Crystal; Symmetry; Case; Theory; Remark; Result; expt.
CsCl-type CoAl; -; (110) face, 18.1 Å slab; r²SCAN; -; calculated band-gap energy 0.0 eV; bulk CoAl (Pm-3m): band gap 0 eV (metallic, no gap)
monoclinic ordered W₀.₅Mo₀.₅Te₀.₅S₀.₅Se; Pm, no. 6; -; r2SCAN+D3(BJ); -; "mean bond length at the S site for 3-fold coordination 2.412 Å; mean bond length at the Te site for 3-fold coordination 2.705 Å"; -
rhombohedral AsSbSTe₂; R3m, no. 160; -; PBE+D3(BJ); -; atomic volume 26 Å³/atom; -
rhombohedral ordered AlP₀.₅As₀.₅; R3m, no. 160; -; LDA; -; atomic volume 21 Å³/atom; -
rhombohedral SnSb₂S₂Te₂; R-3m, no. 166; -; LDA; -; electronic density of states near the Fermi level (within about 0.2 eV) 0.143 states/eV per atom; -
hexagonal Gd₂O₃; P-3m1, no. 164; neutral O vacancy (6-fold site), 30-atom host supercell; r²SCAN; -; "total spin moment ms of the cell 84 μ_B; maximum local spin moment 6.822 μ_B"; -
monoclinic ordered Mg₀.₅Cd₀.₅Se₀.₅S₀.₅; Cm, no. 8; -; PBE+D3(BJ); doubtful: it includes the strain energy of another functional's geometry; formation energy referenced to the P3m1 phases of MgCdS₂ and MgCdSe₂ 6.237 meV per atom; -
FeCoNi; I4mm; -; SevenNet-0 (machine-learned potential); doubtful: it relaxed to a cell whose proportions differ from the given one's by over 8%; B0 57 GPa; FeCoNi (alloy, Fm-3m): bulk modulus 177 GPa (from single-crystal sound velocities)
ScCu2AlO4; C2/m; (010) surface, 7.6 Å film; GGA-PBEsol; -; VBM depth below vacuum 4.3 eV; -
monoclinic ordered MgS₀.₆Se₀.₄; Cm, no. 8; -; HSE; -; calculated band-gap energy 3.9 eV; -
orthorhombic ScPdZn; Cmcm, no. 63; (100) face, 6.4 Å slab; PET-MAD-S 1.6 (machine-learned potential); -; γ_surf 1.6 J/m2; -
tetragonal Li₄RhH₄; I4/m, no. 87; neutral interstitial Li, 36-atom host supercell; GGA-PBE; -; electronic density of states near the Fermi level (within about 0.4 eV) 0.146 states/eV per atom; -